Simulation summary

| compound | space group | system | method | result | measured |
|---|---|---|---|---|---|
| KYS2 | #166 | uniaxial strain ∥ [11-20]: +0.5% | GGA-PBEsol | theoretical E_g 2.17 eV | KYS2 (R-3m): band gap = 4.01 eV (doped, band edge in photoluminescence excitation) |
| SrV7O12 | R-3 | - | PBE+U | atomic volume 11.0 Å³/atom | - |
| Sc2AlN3 | #15 | +1.5% biaxial strain in (100), no Poisson relaxation | GGA-PBEsol | E_strain 7.333 meV per atom; ⟨σ_∥⟩ (tension positive) 8.007 GPa | - |
| ScInAl2O6 | P-3m1 | - | SevenNet-0 (machine-learned potential) | B_0 187 GPa | - |
| WOSe | #187 | uniaxial strain ∥ [0001]: -4.5% | LDA (VWN) | theoretical E_g 0.00 eV | - |
| tantalum metal | #229 | - | GGA-PBE | average DOS within approximately ±0.2 eV of the Fermi level 1.353 states/eV per atom; Fermi velocity averaged over the Fermi surface 5.865 10⁵ m/s; polycrystalline shear modulus in the Voigt-Reuss-Hill approximation 66.75 GPa; VRH Young's modulus 179.8 GPa; elastic stiffness coefficient c11 264.6 GPa; elastic stiffness coefficient c12 161.0 GPa | shear modulus = 69.2 GPa (bcc, polycrystal, 298 K), Young's modulus = 186 GPa (bulk), C11 = 267 GPa (bcc, single crystal, 298 K), C12 = 157 GPa (bcc) |
| AuAg | P-6m2 | - | vdW-DF | average DOS within approximately ±0.2 eV of the Fermi level 0.283 states/eV per atom | - |
| MgZn4S4Se | #160 | - | PET-MAD-S 1.6 (machine-learned potential) | elastic stiffness coefficient c44 24.82 GPa | - |
| In2SeS | #164 | +1% biaxial strain in (0001), no Poisson relaxation | PBEsol+D3(BJ) | m_h* (harmonic average over directions) 0.134 m_0; E_strain 1.929 meV per atom; ⟨σ_∥⟩ (tension positive) 0.963 GPa | - |
| GaAl2Sb3 | Imm2 | +1% uniaxial strain along [010] | GGA-PBE | atomic volume 30.3 Å³/atom | - |
| LiCdCoF6 | #163 | NM calculation | rSCAN | theoretical lowest direct band-gap energy E_dir 2.267 eV | - |
| hafnium disulphide | - | ultrathin sheet, biaxially strained in plane by +1.5% | GGA-PBEsol | EA 5.08 eV | - |